First-principles data

In<sub>3</sub>N<sub>8</sub>Sc<sub>5</sub> (No. 156) was studied in PET-OMAD-S+D3(BJ) (machine-learned potential), where its atomic volume equals 13.4 Å³ per atom.

BaCr<sub>2</sub>O<sub>4</sub> (No. 31) was studied in PBE+U, where its maximum local spin moment equals 2.930 μB.

Bi<sub>2</sub>CaMn (No. 129) was studied in r2SCAN meta-GGA, where its DOS near E<sub>F</sub> (about ±0.2 eV) equals 0.152 states/eV per atom and its maximum local spin moment equals 3.939 μB. In experiments on it, the ordered moment is 3.68 μB (single crystal, for Mn, 50 K, single-crystal neutron diffraction).

Within optB86b-vdW, N<sub>2</sub>NbTi (No. 123) ((001) plane strained biaxially by -0.8%) is found to have an atomic volume of 10.0 Å³ per atom.

CHfSiTa (No. 160) ((0001) plane strained biaxially by -1.2%) was studied in GGA-PBE, where its theoretical band-gap energy equals 0.00 eV.

Within GGA-PBE, Cr<sub>3</sub>MoO<sub>8</sub> (No. 10) (uniaxially strained by -0.8% along [001]) is found to have a DOS near E<sub>F</sub> (about ±0.4 eV) of 0.321 states/eV per atom, a spin polarisation near the Fermi level of 66.06 % and a maximum local spin moment of 2.496 μB.

Within GGA-PBEsol, a sheet of Sb2Te3 is found to have a cell length a of 4.224 Å, a mean NN distance of 3.005 Å and a separation of the outermost nuclei along the surface normal of 7.334 Å.

Within PET-MAD-S 1.6 (machine-learned potential), gamma-copper(I) bromide (No. 216) ((111) plane strained biaxially by -1%) is found to have an atomic volume of 22.3 Å³ per atom. Measurements on unstrained CuBr (F-43m) find a volume of 23.03 Å³/atom (diffraction).

Within TPSS, AlAsIn<sub>2</sub>Sb<sub>2</sub> (No. 22) ((001) plane strained biaxially by -3%) is found to have a DOS near E<sub>F</sub> (about ±0.2 eV) of 0.425 states/eV per atom and an average of the two in-plane principal stresses (tension taken as positive) of -3.477 GPa.

Sn3GeSe4 (P4/mmm) was studied in r2SCAN meta-GGA, where its atomic volume equals 26.0 Å³ per atom.

cubic Y2O3 (Ia-3) (-3% biaxial strain in the (001) plane, other dimensions held) was studied in HSE06@PBE, where its theoretical band-gap energy equals 6.02 eV. In the lab, unstrained Y2O3 (Ia-3) shows a band gap of 5.6 eV (approximate).

L10 iron platinum was studied in r2SCAN meta-GGA, where its DOS near E<sub>F</sub> (about ±0.2 eV) equals 0.619 states/eV per atom, its average Fermi velocity equals 5.351 10⁵ m/s, its spin polarisation near the Fermi level equals -56.43 % and its maximum local spin moment equals 3.250 μB. In the lab, it shows an ordered moment of 2.8 μB (for Fe, by neutron diffraction, on a bulk sample).

K2NiF4-type strontium orthotitanate ((100) plane strained biaxially by +0.75%) was studied in rigid-ion Morse (force field), where its total energy per atom referenced to zero strain equals 0.989 meV per atom and its average of the two in-plane principal stresses (tension taken as positive) equals 1.506 GPa.

Within PBE+D3(BJ), Al2SSe2 (P3m1) (at 3 GPa) (remark: doubtful: the gap is so narrow that the bands may be inverted) is found to have an average electron effective mass of 0.25 m_e.

Within GFN1-xTB (tight binding), GeSi<sub>5</sub> (No. 164) is found to have an atomic volume of 22.4 Å³ per atom.

A nanosheet of CdSSeSn was studied in GGA-PBE, where its heat of formation equals -0.33 eV/atom.

Within r2SCAN+D3(BJ), zinc blende gallium nitride (No. 216) (uniaxially strained by +1.5% along [001]) is found to have a hole effective mass (harmonic mean over directions) of 0.384 m_e, a total energy per atom referenced to zero strain of 1.364 meV per atom and an applied uniaxial stress (σ > 0 for tension) of 2.644 GPa. In the lab, unstrained GaN (wurtzite, P63mc) shows a hole mass of 0.8 m_e (approximate).

Within GW (G0W0 from PBE), 3C-silicon carbide (-3% (001) biaxial strain, out-of-plane dimension fixed) is found to have a theoretical direct band gap of 5.652 eV. In the lab, unstrained SiC (3C, F-43m) shows a smallest direct gap of 5.8 eV (X5v-X1c critical point transition, assigned with band calculation, reflectivity).

Within DFT-LDA, SiGe (Amm2) (+2.4% biaxial strain in the (100) plane) is found to have a total energy per atom referenced to zero strain of 14.07 meV per atom and an average of the two in-plane principal stresses (tension taken as positive) of 4.421 GPa.

HfMoO5 (Pm) (-1.5% uniaxial strain along [100]) was studied in PET-OMAD-S+D3(BJ) (machine-learned potential), where its total energy per atom referenced to zero strain equals 1.343 meV per atom and its applied uniaxial stress (σ > 0 for tension) equals -2.256 GPa.

MnFePtNi (P3m1) was studied in GGA-PBEsol (remark: doubtful), where its atomic volume equals 11.8 Å³ per atom.

Within DFT-LDA, AlB<sub>3</sub>N<sub>4</sub> (No. 38) (2 GPa) is found to have an average electron effective mass of 0.75 m_e.

Within PET-MAD-S 1.6 (machine-learned potential), CMgSSn (No. 160) (remark: without LO-TO splitting) is found to have a highest Γ-point phonon frequency of 672 cm-1.

Cu<sub>2</sub>GeTe<sub>4</sub>Zn (No. 121) was studied in PBE+D3, where its single-crystal elastic constant C44 equals 29.68 GPa, its Poisson's ratio (Voigt–Reuss–Hill average) equals 0.342, its longitudinal wave speed c<sub>L</sub> in a polycrystal equals 3.945 km s⁻¹, its aggregate shear-wave velocity V<sub>S</sub> equals 1.932 km s⁻¹ and its θ<sub>D</sub> from the mean sound velocity equals 214.3 K.

Within DFT-LDA, GeO<sub>4</sub>Si (No. 5) (ordering with C2 symmetry, 38% of pairs unlike) is found to have a theoretical band-gap energy of 3.93 eV.

Within DFT-LDA, PbS<sub>6</sub>SnTi<sub>2</sub> (No. 123) (remark: doubtful) is found to have a DOS near E<sub>F</sub> (about ±0.2 eV) of 0.281 states/eV per atom.

AlGaInO<sub>6</sub>Sc (No. 146) (uniaxially strained by +0.75% along [0001]) was studied in DFT-LDA, where its avg. transverse strain ε<sub>T</sub> equals -0.178 %.

HfSi<sub>4</sub>Zr<sub>3</sub> (No. 6) was studied in PET-OMat-S (machine-learned potential) (remark: without LO-TO splitting), where its highest Γ-point phonon frequency equals 384 cm-1.

Within RPBE, InLu<sub>2</sub>N<sub>4</sub>Sc (No. 119) ((110) plane strained biaxially by -2.25%) is found to have an atomic volume of 12.9 Å³ per atom.

Within LAK, ilmenite-type MnGeO3 (R-3) (at 20 GPa) is found to have a total magnetic moment per atom of 0.00 μ_B/atom.

MoSi (P213) (+2.4% biaxial strain in the (110) plane) was studied in r2SCAN+rVV10, where its atomic volume equals 14.7 Å³ per atom.

Within GGA-PBEsol, Heusler MnPd2Al (Fm-3m) is found to have a total magnetic moment per atom of 1.01 μ_B/atom.